Computed values

SSeSn (C2), neutral selenium antisite on the sulfur site (SeS), calculated in a cell of 36 atoms
functional: MS0
calculated widest gap near the Fermi level: 1.841 eV
calculated gap between filled and empty levels: 1.841 eV
observed: SSeSn (alloy, P-3m1): band gap = 1.59 eV (nanostructure, diffuse reflectance)

scandium(III) telluride (Fddd), (001) surface plane, 12.2-Å-thick slab
functional: HSE
calculated smallest direct gap: 1.363 eV

Bi2Te3-type indium(III) telluride, sodium dopant on an indium site (NaIn), 1/14 substitution
functional: r²SCAN+rVV10
remark: doubtful: the cells may differ in a second way, such as a distortion that only some of them made, so their differences needn't come from the stated change
substitution energy: 0.15 eV

Ag₅AuZn₆ (P1̄), neutral gold antisite on the silver site (AuAg) (site 3 of 3), calculated in a cell of 24 atoms
functional: GGA-PBEsol
remark: doubtful: a label or description may not fit the structure that was computed
mean outward shift of the defect site's first shell of neighbours: 0.003 Å

Ag₂FePd₉ (P4/mmm), neutral palladium antisite on the silver site (PdAg), 24-atom supercell, referenced to the pure elements
functional: MACE-MPA-0 (machine-learned potential)
formation energy: -0.02 eV

AlIn₈, (100) film, slab thickness of about 10 Å
functional: GGA-PBEsol
density of states within about 0.2 eV of the Fermi level: 0.482 states/eV per atom

pyrochlore europium stannate, sulfur dopant on an oxygen site (SO) (next to 4 Eu), 1/28 substitution
functional: MACE-MPA-0 (machine-learned potential)
substitution energy: 4.11 eV

RhRuTiZn (P4mm), (110) surface plane, 4.3-Å-thick slab
functional: DFT-LDA
work function: 4.58 eV

Mo₂O₆V (P4₂/mnm), (001) surface plane, 16.6-Å-thick slab
functional: r²SCAN
remark: doubtful
mean distance to the nearest neighbour: 1.923 Å

Ca5ZnO6 (C2/m), (010) surface, 10.0 Å film
functional: HISS
ionization potential: 4.67 eV

Zr2TiGa2 (P4/mbm)
functional: PET-OMat-S (machine-learned potential)
volume: 19.1 Å³/atom

C₃Hf₂Nb₂ (P1̄), neutral carbon vacancy (VC) (next to 3 Hf and 3 Nb), calculated in a cell of 35 atoms
functional: r²SCAN+SOC
density of states within about 0.4 eV of the Fermi level: 0.355 states/eV per atom

ditungsten boride (I4/mcm), germanium dopant on a tungsten site (GeW), 1/16 substitution
functional: r²SCAN
lattice constant a: 5.575 Å
lattice constant c: 4.717 Å
mean distance from the doped site to its 15 nearest neighbours: 2.775 Å
change in volume per atom: -0.383 %

Te₃Ti₂ (C2/m), (100) surface plane, 12.0-Å-thick slab
functional: DFT-LDA
remark: doubtful: it includes the strain energy of another functional's geometry
surface energy: 0.30 J/m2

Ba₃CaN₂Sb₂Sr₂ (Fmmm)
functional: r²SCAN+D3(BJ)-ATM
formation energy: -1.11 eV/atom

InGa4N4Sb (Cm)
functional: HSE
calculated band gap: 0.00 eV